DFT results

crystal & space group & system & method & remark & average volume per atom [Å^3/atom] & measured \\
\hline
CaTi₂O₅ & Cmcm & - & rigid-ion Morse (force field) & doubtful: it relaxed to a cell whose proportions differ from the given one's by over 8% & 14.9 & - \\
Ti₃VC₂N₂ & R3m & -3% biaxial strain in the (0001) plane & GFN1-xTB (tight binding) & - & 8.7 & - \\
ordered MgSn₀.₅Si₀.₅N₂ & I4̄ & -2% biaxial strain in the (001) plane & DFT-PBEsol & - & 12.0 & - \\
GeY₂Sb₂Te₇ & P3m1 & -1.5% biaxial strain in the (0001) plane & DFT (LDA) & - & 29.9 & - \\
ordered BiTe₀.₅Se₀.₅ & P3m1 & +0.75% biaxial strain in the (0001) plane & PBE+D3(BJ) & - & 31.3 & - \\
2H-WSSe & - & - & DFT (LDA) & - & 18.2 & - \\
CdHfMoO₆ & P312 & - & DFT-PBE & - & 13.2 & - \\
AgCuAl2 & Pmm2 & +4.5% uniaxial strain along [001] & MACE-MPA-0 (machine-learned potential) & - & 15.4 & - \\
cinnabar-type CdTe & P3121 & - & r²SCAN+D3(BJ) & - & 30.6 & CdTe (F-43m): volume 34.01 Å³/atom (diffraction) \\
MgCdZnO₃ & P3m1 & - & DFT-PBEsol & - & 10.7 & - \\
AgB4Ge & Pmmm & - & DFT-PBE & - & 10.6 & - \\
ordered Sc₀.₅In₀.₂₅Al₀.₂₅N & P4/mmm & - & DFT-PBEsol & - & 11.0 & - \\
HfSi₅C₆ & P3m1 & - & PET-OMat-S (machine-learned potential) & - & 11.4 & - \\
AsSb₃Se₂Te₄ & R3m & - & DFT (LDA) & - & 28.1 & - \\
BiRuO₃ & R3c & +0.75% uniaxial strain along [0001] & SevenNet-l3i5 (machine-learned potential) & - & 12.8 & - \\
NiHgF₃ & Pm3̄m & spins alternating (001) planes & DFT (LDA) & - & 12.0 & - \\
ordered Hf₁.₅Zr₀.₅N & Amm2 & at 10 GPa & AM05 & - & 14.6 & - \\
SiGe5N8 & Pm & +1.6% biaxial strain in the (001) plane & SevenNet-l3i5+D3(BJ) (machine-learned potential) & - & 12.3 & - \\
In2PSb & P3m1 & at 3 GPa & SevenNet-0 (machine-learned potential) & - & 29.4 & - \\
ordered Cd₂MnSe₁.₅Te₁.₅ & Pm & -2.4% biaxial strain in the (001) plane & PET-OMat-S+D3(BJ) (machine-learned potential) & - & 29.4 & - \\
GeHf₃O₈ & Pmmm & - & MACE-MPA-0 (machine-learned potential) & - & 12.1 & - \\
LaLuAl2O6 & P4/mmm & - & DFT-PBEsol & - & 10.3 & - \\
TaTiNb₂Cu₄ & P4mm & at 16 GPa & vdW-DF2 & - & 14.5 & - \\
Cs₂AgAlCl₆ & Fm3̄m & - & MACE-MPA-0 (machine-learned potential) & - & 27.8 & - \\
hcp Y & - & -0.75% uniaxial strain along [11-20] & DFT (LDA) & - & 30.0 & unstrained Y (P63/mmc): volume 33.01 Å³/atom (diffraction) \\
SrMg₂N₂ & P3̄m1 & -3.6% biaxial strain in the (0001) plane & MACE-MPA-0+D3(BJ) (machine-learned potential) & - & 13.5 & - \\
RuWO₅ & Amm2 & - & CHGNet 0.3.0 (machine-learned potential) & - & 13.5 & - \\
Hf₄Zr₃N₇ & R3̄m & -1% uniaxial strain along [0001] & DFT-PBEsol & - & 11.5 & - \\
B2 GaRu & - & - & DFT-PBEsol & - & 13.4 & volume 13.64 Å³/atom (diffraction) \\
Ti₂PtNiSi₄ & Pm & -0.5% biaxial strain in the (001) plane & PET-OMat-S (machine-learned potential) & - & 14.8 & - \\
defect chalcopyrite CdIn₂Se₄ & - & - & AM05 & - & 29.0 & - \\
Cs2Pb2Cl3Br3 & P-4m2 & at 1 GPa & DFT-PBEsol & - & 36.6 & - \\